{"formula": "CdSc2HfO6", "sg": "P-6m2", "xc": "vdW-DF-cx", "density of states within about 0.2 eV of the Fermi level [states/eV per atom]": 0.104}
{"formula": "C18H10F6", "sg": "P-1", "case": "at 6 GPa", "experimental value": "C18H10F6 (P-1) at ambient pressure: volume = 10.45 Å³/atom (183 K, diffraction)", "xc": "r2SCAN+D3(BJ)", "volume [Å³ per atom]": 8.0}
{"formula": "Hg4PbSe4Te", "sg": "Imm2", "xc": "HSEsol", "computed band gap [eV]": 0.39}
{"formula": "Pb2Sn2SeTe3", "sg": "C2/m", "xc": "MACE-MPA-0 (machine-learned potential)", "bulk modulus [GPa]": 38}
{"formula": "tetrabromomethane phase II", "xc": "DD-RSH-CAM", "computed smallest direct gap [eV]": 5.615}
{"formula": "Mg3Au2Zn", "sg": "Cmmm", "case": "-1% uniaxial strain along [010]", "xc": "r²SCAN", "longest distance from Au to its first shell of neighbours [Å]": 3.455, "mean transverse strain [%]": 0.280}
{"formula": "MoW", "sg": "#35", "case": "+2% (001) biaxial strain", "xc": "r2SCAN+rVV10", "density of states within about 0.2 eV of the Fermi level [states/eV per atom]": 0.499}
{"formula": "BiInSb2S3Te3", "sg": "#6", "xc": "rev-vdW-DF2", "energy of formation [eV per atom]": -0.28}
{"formula": "ZnKP", "sg": "#187", "experimental value": "ZnKP (P63/mmc): volume = 24.48 Å³/atom (diffraction)", "xc": "r2SCAN0+SOC", "volume [Å³ per atom]": 24.3}
{"formula": "CdS", "sg": "P3m1", "case": "on the lattice of HgS", "experimental value": "unstrained CdS (phase not stated): electron mass = 0.21 m_e (averaged effective mass)", "xc": "HSE06", "mean electron mass [electron masses]": 0.17}
{"formula": "wurtzite-derived Mg2PN3", "case": "-1.2% (100) biaxial strain", "xc": "PBEsol", "mean electron mass [electron masses]": 0.40}
{"formula": "Al2Ir2Fe2MnTi", "sg": "#115", "xc": "rSCAN", "density of states within about 0.2 eV of the Fermi level [states/eV per atom]": 0.341, "spin polarisation near the Fermi level [%]": 30.67, "largest spin moment on one atom [μB]": 3.262}
{"formula": "GaAlAu2O4", "sg": "#166", "xc": "PBEsol", "shear modulus (Hill average) [GPa]": 66.40, "Young's modulus (Hill average) [GPa]": 177.7, "elastic constant C11 [GPa]": 283.0, "elastic constant C12 [GPa]": 102.2, "elastic constant C13 [GPa]": 111.4}
{"formula": "Hf3Sc5C8", "sg": "#166", "xc": "r2SCAN+rVV10", "computed band gap [eV]": 0.00}
{"formula": "gallium sesquiselenide", "sg": "#169", "case": "+0.5% (10-10) biaxial strain", "xc": "r²SCAN", "mean electron mass [electron masses]": 0.18}
{"formula": "MoWNbTa", "sg": "#216", "case": "+0.75% [001] uniaxial strain", "xc": "MS2", "density of states within about 0.2 eV of the Fermi level [states/eV per atom]": 0.622, "mean Fermi velocity [10⁵ m/s]": 7.577, "energy relative to the unstrained cell [meV/atom]": 0.740, "uniaxial stress, positive in tension [GPa]": 2.035}
{"formula": "Bi2Pb7", "sg": "#162", "case": "-2.4% (0001) biaxial strain", "xc": "optB88-vdW", "remark": "doubtful: the k-mesh, or the interpolation on it, may be too coarse", "density of states within about 0.2 eV of the Fermi level [states/eV per atom]": 0.662}
{"formula": "Bi2PtZnO8", "sg": "#10", "xc": "PET-OMat-S (machine-learned potential)", "lowest optical phonon at the zone centre (negative if imaginary) [cm⁻¹]": 52.40}
{"formula": "Co2Pt", "sg": "Cmcm", "case": "-2.4% uniaxial strain along [100]", "xc": "HSE06", "computed band gap [eV]": 0.00}
{"formula": "Bi2Te3-type indium sesquitelluride", "sg": "#166", "xc": "LDA (VWN)", "density of states within about 0.2 eV of the Fermi level [states/eV per atom]": 0.322}
{"formula": "CsScSe2", "sg": "#166", "xc": "SCAN+rVV10", "mean electron mass [electron masses]": 0.54}
{"formula": "Au4AgCu3Hf4Mg4", "sg": "#215", "xc": "optB88-vdW", "density of states within about 0.4 eV of the Fermi level [states/eV per atom]": 0.468}
{"formula": "Cu11Al", "sg": "#12", "xc": "HSE06", "computed band gap [eV]": 0.00}
{"formula": "Hf3Te2", "sg": "#139", "case": "+2.4% (001) biaxial strain", "xc": "rVV10", "volume [Å³ per atom]": 26.4}